First-principles data

HSE06 hybrid DFT predicts that YZnAsO (space group P4/nmm) has a theoretical smallest direct gap of 1.848 eV. As measured, it has a band gap of 1.9 eV (optical).

MS1 predicts that GeSSe (space group Cc) has an effective mass of electrons of 0.92 m0.

rigid-ion Morse (force field) predicts that TiGe2O6 (space group P-31m, #162) has an average volume per atom of 9.8 Å³ per atom.

PBEsol+DMFT predicts that GeTiO4 (space group C2221, #20) (using the GeSiO4 cell parameters) has a largest paramagnetic-state d-shell local moment at long times of 0.000 μ_B and a highest instantaneous on-site magnetic moment of the d electrons of 1.205 μ_B.

WC gives TaMoSi2As2 (space group P4mm, #99) a DOS near EF (about ±0.2 eV) of 0.398 states/eV per atom.

r2SCAN meta-GGA predicts that Zn2ScGa3O8 (space group R-3m) (on the lattice of Zn2AlGa3O8) has a static relative permittivity of 10.4.

HISS predicts that Ag2InGaSSe3 (space group P1, #1) has a longitudinal wave velocity of the polycrystalline aggregate of 3.870 km/s, a transverse wave speed cT in a polycrystalline solid of 1.857 km/s and a Debye temperature from elastic constants of 211.6 K.

optPBE-vdW gives ZnCu2 (space group Fd-3m) a DOS near EF (about ±0.2 eV) of 0.346 states/eV per atom.

PET-MAD-S 1.6+D3(BJ) (machine-learned potential) gives LiZn2AlS4 (space group I-42m) a formation energy from the elements of -1.30 eV/atom.

DFT-LDA predicts that L11 PdPt has a DOS near EF (about ±0.2 eV) of 1.940 states/eV per atom, a Fermi velocity averaged over the Fermi surface of 3.362 10⁵ m/s, a Drude plasma energy ħω_p averaged over directions of 7.551 eV, an ab-plane unscreened plasma frequency of 7.796 eV, an unscreened plasma frequency along c of 7.037 eV and a product of resistivity and electron mean free path, averaged over directions of 4.353 10⁻¹⁶ Ω m².

HSE06 hybrid DFT predicts that PbSe2 (lead diselenide) (space group Pa-3, #205) (ε_biax = +2.4% in the (111) plane) has a lattice constant a of 7.272 angstrom, a ρ_calc of 6.323 g cm⁻³, a mean nearest-neighbour (NN) spacing of 2.605 angstrom, a shortest Se–neighbor distance in the first coordination shell of 2.358 angstrom, a d_max from Se to its first coordination shell of 2.363 angstrom and a relative change in the (111) interplanar spacing of -3.522 %.

DFT (PBEsol) gives Li2CdI4 (lithium cadmium iodide) (space group P-42m, #111) (ε_biax = +2.4% in the (001) plane) a lowest q = 0 optical phonon frequency ν_opt (minus sign if imaginary) of 35.49 cm^-1, a one-third of the trace of the high-frequency dielectric tensor of 3.824, a zero-frequency electronic refractive index (directional average) of 1.955 and a birefringence Δn (ne − no) of -0.009.

PBE0-1/3+SOC gives CsRbNa2Ti2O6 (space group Amm2, #38) a theoretical bandgap energy of 6.93 eV.

DFT-LDA gives Na2RuCl6 (sodium ruthenium chloride) (space group R-3, #148) (using the Na2RuBr6 cell parameters) a magnetic moment per atom of 0.22 μ_B/atom.

DFT-LDA gives Ir4P4Te3S (space group R3, #146) (ε_biax = +3% in the (0001) plane) a theoretical smallest direct gap of 1.243 eV.

DFT (PBEsol) gives BaSrAgBi intermetallic (space group F-43m, #216) an average volume per atom of 33.2 Å³ per atom.